How well do first-principles methods describe CN2S2Cl (P21/c)?

Volume
- calculated, r²SCAN+D4: 18.45 Å³/atom
- expt.: 18.85 Å³/atom (180 K, diffraction)
- expt.: 18.68 Å³/atom (180 K, diffraction)